First-principles data

GGA-PBEsol run on NbFeSb (F-43m) finished: orientation-averaged phonon thermal conductivity at 300 K = 28.30 W/(m K), mean κ_lat of the monoisotopic crystal at T = 300 K = 28.57 W/(m K) [expt.: thermal conductivity = 14 W/(m K) (polycrystal, 295 K, laser flash)]
PET-OMAD-S (machine-learned potential) run on TiSiC2 (P3m1), at 9 GPa finished: orientation-averaged phonon thermal conductivity at 300 K = 56.26 W/(m K), phonon thermal conductivity κ_ph in the plane normal to c at 300 K = 68.87 W/(m K), lattice contribution to the c-axis thermal conductivity at 300 K = 31.05 W/(m K), mean κ_lat of the monoisotopic crystal at T = 300 K = 58.89 W/(m K)
PET-OMAD-S (machine-learned potential) run on ordered Ga₀.₇₅Al₀.₂₅Sb (P-43m), at 4 GPa finished: orientation-averaged phonon thermal conductivity at 300 K = 22.50 W/(m K), mean κ_lat of the monoisotopic crystal at T = 300 K = 23.06 W/(m K)
PET-MAD-S 1.6+D3(BJ) (machine-learned potential) run on cubic SrCl₂, under biaxial strain of -3% in the (001) plane finished: orientation-averaged phonon thermal conductivity at 300 K = 4.268 W/(m K), phonon thermal conductivity κ_ph in the plane normal to c at 300 K = 4.314 W/(m K), lattice contribution to the c-axis thermal conductivity at 300 K = 4.178 W/(m K), mean κ_lat of the monoisotopic crystal at T = 300 K = 4.311 W/(m K) [expt.: unstrained SrCl2 (Fm-3m): thermal conductivity = 2.3 W/(m K) (300 K), thermal conductivity = 2.2074 W/(m K) (ceramic, 299.01 K, hot pressed with 3 vol% TiO2, corrected for TiO2 and radiation, radial heat flow)]
PET-OMat-S+D3(BJ) (machine-learned potential) run on ordered In₀.₂Al₀.₈N (R-3m), under biaxial strain of +1.6% in the (0001) plane finished: orientation-averaged phonon thermal conductivity at 300 K = 12.14 W/(m K), phonon thermal conductivity κ_ph in the plane normal to c at 300 K = 14.02 W/(m K), lattice contribution to the c-axis thermal conductivity at 300 K = 8.382 W/(m K), mean κ_lat of the monoisotopic crystal at T = 300 K = 12.15 W/(m K)
PET-OMAD-S (machine-learned potential) run on Al6As5Sb (P-4m2), at 3 GPa finished: orientation-averaged phonon thermal conductivity at 300 K = 30.89 W/(m K), phonon thermal conductivity κ_ph in the plane normal to c at 300 K = 34.17 W/(m K), lattice contribution to the c-axis thermal conductivity at 300 K = 24.34 W/(m K), mean κ_lat of the monoisotopic crystal at T = 300 K = 31.11 W/(m K)
PET-OMat-S (machine-learned potential) run on Zr2N2Se (P-3m1) finished: orientation-averaged phonon thermal conductivity at 300 K = 13.96 W/(m K), phonon thermal conductivity κ_ph in the plane normal to c at 300 K = 16.46 W/(m K), lattice contribution to the c-axis thermal conductivity at 300 K = 8.962 W/(m K), mean κ_lat of the monoisotopic crystal at T = 300 K = 14.84 W/(m K)
r²SCAN run on Pb2Ge3 (R3m) (remark: metallic, and in good metals electrons carry most of the heat; the lattice part leaves out scattering by electrons, so may be too high) finished: orientation-averaged phonon thermal conductivity at 300 K = 8.031 W/(m K), phonon thermal conductivity κ_ph in the plane normal to c at 300 K = 9.230 W/(m K), mean κ_lat of the monoisotopic crystal at T = 300 K = 8.213 W/(m K)
PET-MAD-S 1.6 (machine-learned potential) run on Sn₂GeSTe₂ (P3m1), at 2 GPa finished: orientation-averaged phonon thermal conductivity at 300 K = 1.161 W/(m K), phonon thermal conductivity κ_ph in the plane normal to c at 300 K = 1.237 W/(m K), lattice contribution to the c-axis thermal conductivity at 300 K = 1.009 W/(m K), mean κ_lat of the monoisotopic crystal at T = 300 K = 1.164 W/(m K)
r²SCAN run on hafnium platinum silicide (HfPtSi) (F-43m) (remark: doubtful: two programs disagree under PBEsol) finished: orientation-averaged phonon thermal conductivity at 300 K = 23.05 W/(m K), mean κ_lat of the monoisotopic crystal at T = 300 K = 23.92 W/(m K)
GGA-PBEsol run on SiSe2 (I-42d) finished: orientation-averaged phonon thermal conductivity at 300 K = 4.526 W/(m K), phonon thermal conductivity κ_ph in the plane normal to c at 300 K = 4.163 W/(m K), lattice contribution to the c-axis thermal conductivity at 300 K = 5.251 W/(m K), mean κ_lat of the monoisotopic crystal at T = 300 K = 4.702 W/(m K)
PET-OMat-S (machine-learned potential) run on indium bismuth oxide (InBiO₃) (R-3) finished: orientation-averaged phonon thermal conductivity at 300 K = 3.011 W/(m K), phonon thermal conductivity κ_ph in the plane normal to c at 300 K = 3.164 W/(m K), lattice contribution to the c-axis thermal conductivity at 300 K = 2.707 W/(m K), mean κ_lat of the monoisotopic crystal at T = 300 K = 3.012 W/(m K)
PET-OMat-S (machine-learned potential) run on B₃P₂Sb (Imm2), at 2 GPa finished: orientation-averaged phonon thermal conductivity at 300 K = 141.3 W/(m K), mean κ_lat of the monoisotopic crystal at T = 300 K = 156.2 W/(m K)
r²SCAN run on scheelite SrWO₄ finished: orientation-averaged phonon thermal conductivity at 300 K = 3.078 W/(m K), phonon thermal conductivity κ_ph in the plane normal to c at 300 K = 3.186 W/(m K), lattice contribution to the c-axis thermal conductivity at 300 K = 2.863 W/(m K), mean κ_lat of the monoisotopic crystal at T = 300 K = 3.091 W/(m K) [expt.: thermal conductivity = 3 W/(m K) (single crystal, 298 K), thermal conductivity = 3.133 W/(m K) (in the basal plane, 303.15 K, laser flash diffusivity with DSC specific heat), thermal conductivity = 2.948 W/(m K) (scheelite, along c)]
PET-OMat-S (machine-learned potential) run on ordered Mg₀.₅Zn₀.₅S (P3m1), at 2 GPa finished: orientation-averaged phonon thermal conductivity at 300 K = 14.99 W/(m K), phonon thermal conductivity κ_ph in the plane normal to c at 300 K = 15.98 W/(m K), lattice contribution to the c-axis thermal conductivity at 300 K = 13.01 W/(m K), mean κ_lat of the monoisotopic crystal at T = 300 K = 15.62 W/(m K)
PET-OMat-S (machine-learned potential) run on CdCN₂ (R-3m), under uniaxial strain of +1.5% in the [1-100] direction finished: orientation-averaged phonon thermal conductivity at 300 K = 3.847 W/(m K), phonon thermal conductivity κ_ph in the plane normal to c at 300 K = 3.373 W/(m K), lattice contribution to the c-axis thermal conductivity at 300 K = 4.795 W/(m K), mean κ_lat of the monoisotopic crystal at T = 300 K = 3.864 W/(m K)
r²SCAN run on Li2MgZnAs2 (P-4m2) finished: orientation-averaged phonon thermal conductivity at 300 K = 5.379 W/(m K), phonon thermal conductivity κ_ph in the plane normal to c at 300 K = 5.816 W/(m K), lattice contribution to the c-axis thermal conductivity at 300 K = 4.503 W/(m K), mean κ_lat of the monoisotopic crystal at T = 300 K = 5.575 W/(m K)
PET-OMAD-S (machine-learned potential) run on gallium aluminum antimonide (Ga₂AlSb₃) (Pmm2) finished: orientation-averaged phonon thermal conductivity at 300 K = 26.01 W/(m K), mean κ_lat of the monoisotopic crystal at T = 300 K = 26.52 W/(m K)
PET-OMat-S (machine-learned potential) run on magnesite (MgCO₃), under biaxial strain of -1.5% in the (0001) plane (remark: doubtful: differences from other cells or methods may come from unequal k-meshes, smearings or other settings) finished: orientation-averaged phonon thermal conductivity at 300 K = 16.93 W/(m K), phonon thermal conductivity κ_ph in the plane normal to c at 300 K = 16.69 W/(m K), lattice contribution to the c-axis thermal conductivity at 300 K = 17.43 W/(m K), mean κ_lat of the monoisotopic crystal at T = 300 K = 17.27 W/(m K) [expt.: MgCO3 (R-3c): thermal conductivity = 7.95 W/(m K) (polycrystal, 99% dense, 308 K, measured on a machined disk); unstrained MgCO3 (R-3c): thermal conductivity = 7.32 W/(m K) (polycrystal, 99% dense, 308 K, steady state); unstrained MgCO3 (magnesite, R-3c): thermal conductivity = 5.83 W/(m K) (polycrystal, 298 K)]
PET-OMat-S+D3(BJ) (machine-learned potential) run on lithium oxide (LiO) (C2/m), under uniaxial strain of -2.4% in the [010] direction finished: orientation-averaged phonon thermal conductivity at 300 K = 14.72 W/(m K), mean κ_lat of the monoisotopic crystal at T = 300 K = 14.86 W/(m K)
PET-MAD-S 1.6 (machine-learned potential) run on t-ZrO₂ finished: orientation-averaged phonon thermal conductivity at 300 K = 4.842 W/(m K), phonon thermal conductivity κ_ph in the plane normal to c at 300 K = 5.309 W/(m K), lattice contribution to the c-axis thermal conductivity at 300 K = 3.909 W/(m K), mean κ_lat of the monoisotopic crystal at T = 300 K = 4.857 W/(m K) [expt.: thermal conductivity = 2.5 W/(m K) (tetragonal, ceramic, 293 K, Y2O3-stabilised (Y-TZP)), thermal conductivity = 2.3 W/(m K) (TZP ceramic)]
PET-OMat-S (machine-learned potential) run on SnSi3 (P-6m2) finished: orientation-averaged phonon thermal conductivity at 300 K = 32.14 W/(m K), phonon thermal conductivity κ_ph in the plane normal to c at 300 K = 38.58 W/(m K), lattice contribution to the c-axis thermal conductivity at 300 K = 19.27 W/(m K), mean κ_lat of the monoisotopic crystal at T = 300 K = 34.84 W/(m K)
r²SCAN run on cesium bismuth telluride (CsBiTe₂) (R-3m) (remark: doubtful: two programs disagree under PBEsol) finished: orientation-averaged phonon thermal conductivity at 300 K = 1.213 W/(m K), phonon thermal conductivity κ_ph in the plane normal to c at 300 K = 1.293 W/(m K), lattice contribution to the c-axis thermal conductivity at 300 K = 1.052 W/(m K), mean κ_lat of the monoisotopic crystal at T = 300 K = 1.214 W/(m K)
PET-OMAD-S (machine-learned potential) run on indium aluminum nitride (In₂AlN₃) (P3m1), at 15 GPa finished: orientation-averaged phonon thermal conductivity at 300 K = 51.60 W/(m K), phonon thermal conductivity κ_ph in the plane normal to c at 300 K = 62.08 W/(m K), lattice contribution to the c-axis thermal conductivity at 300 K = 30.64 W/(m K), mean κ_lat of the monoisotopic crystal at T = 300 K = 51.85 W/(m K)
PET-MAD-S 1.6 (machine-learned potential) run on SiGe (P63mc) finished: orientation-averaged phonon thermal conductivity at 300 K = 115.0 W/(m K), phonon thermal conductivity κ_ph in the plane normal to c at 300 K = 121.7 W/(m K), lattice contribution to the c-axis thermal conductivity at 300 K = 101.6 W/(m K), mean κ_lat of the monoisotopic crystal at T = 300 K = 160.2 W/(m K)
PET-OMat-S (machine-learned potential) run on Zn₃Se₂Te (Pmm2) (remark: doubtful) finished: orientation-averaged phonon thermal conductivity at 300 K = 7.878 W/(m K), mean κ_lat of the monoisotopic crystal at T = 300 K = 8.130 W/(m K)
GGA-PBEsol run on ZB InP finished: orientation-averaged phonon thermal conductivity at 300 K = 66.45 W/(m K), mean κ_lat of the monoisotopic crystal at T = 300 K = 67.17 W/(m K) [expt.: thermal conductivity = 68 W/(m K) (300 K, handbook value)]
PET-OMAD-S (machine-learned potential) run on ordered AlP₀.₂Sb₀.₈ (I-4), under biaxial strain of -1.2% in the (001) plane finished: orientation-averaged phonon thermal conductivity at 300 K = 22.57 W/(m K), phonon thermal conductivity κ_ph in the plane normal to c at 300 K = 22.89 W/(m K), lattice contribution to the c-axis thermal conductivity at 300 K = 21.94 W/(m K), mean κ_lat of the monoisotopic crystal at T = 300 K = 22.84 W/(m K)
PET-OMat-S+D3(BJ) (machine-learned potential) run on cadmium zinc sulfide (CdZn₂S₃) (P6₃mc) finished: orientation-averaged phonon thermal conductivity at 300 K = 9.357 W/(m K), phonon thermal conductivity κ_ph in the plane normal to c at 300 K = 9.688 W/(m K), lattice contribution to the c-axis thermal conductivity at 300 K = 8.696 W/(m K), mean κ_lat of the monoisotopic crystal at T = 300 K = 9.914 W/(m K)
r²SCAN run on 3C-AlN finished: orientation-averaged phonon thermal conductivity at 300 K = 308.7 W/(m K), mean κ_lat of the monoisotopic crystal at T = 300 K = 309.2 W/(m K) [expt.: AlN (phase not stated): thermal conductivity = 180 W/(m K) (ceramic, sintered with 8% Y2O3, yttrium aluminate second phase)]
PET-OMat-S (machine-learned potential) run on chalcopyrite ZnSiAs2 (I-42d) finished: orientation-averaged phonon thermal conductivity at 300 K = 17.25 W/(m K), phonon thermal conductivity κ_ph in the plane normal to c at 300 K = 17.42 W/(m K), lattice contribution to the c-axis thermal conductivity at 300 K = 16.91 W/(m K), mean κ_lat of the monoisotopic crystal at T = 300 K = 17.89 W/(m K) [expt.: thermal conductivity = 14 W/(m K) (298 K), thermal conductivity = 14 W/(m K) (300 K)]
r²SCAN run on cesium zinc antimonide (CsZnSb) (R3m) finished: orientation-averaged phonon thermal conductivity at 300 K = 1.690 W/(m K), phonon thermal conductivity κ_ph in the plane normal to c at 300 K = 2.062 W/(m K), lattice contribution to the c-axis thermal conductivity at 300 K = 0.946 W/(m K), mean κ_lat of the monoisotopic crystal at T = 300 K = 1.720 W/(m K)